DFT results

With HISS+SOC, we obtain for Sc2SeTe2 [No. 166] a calculated E_gap of 0.87 eV. Calculations on SnGe12Si [No. 160] with DFT-PBEsol yield an E_form of 0.03 eV/atom. Calculations on TiRhCoGa [No. 216] with DFT-HSE06 (remark: not the ground state) yield a net spin moment of 0.25 μ_B/atom. With HSE12, we obtain for ordered Al0.75Ga0.25O [No. 5] a strong-absorption edge at α = 10 × 10⁴ cm⁻¹ of 3.963 eV, a 589 nm reflectivity of 11.02 %, a n at 589 nm of 1.994, an absorption index k at 589 nm of 0.000, a n at 193 nm of 1.896 and an absorption index k at 193 nm of 0.774. Calculations on LaAuZnBi2 [No. 156] with DFT (LDA) (remark: doubtful: it includes the strain energy of another functional's geometry) yield an E_form of -0.41 eV/atom. With MACE-MPA-0 (machine-learned potential), we obtain for B1 TaC (under uniaxial strain of +1.6% in the [110] direction) a cell volume per atom of 11.2 Å3/atom. Experimentally, unstrained TaC (Fm-3m) has a volume of 11.04 Å³/atom (diffraction). Calculations on MnRu3Ge4 [No. 146] with BEEF-vdW yield a net spin moment of 0.34 μ_B/atom. Calculations on TaV7 [No. 139] (shear strain of +3% between the [001] and [100] directions) with DFT-HSE06 yield a density of electronic states g(E) within roughly 0.2 eV on either side of the Fermi level of 1.255 states/eV per atom.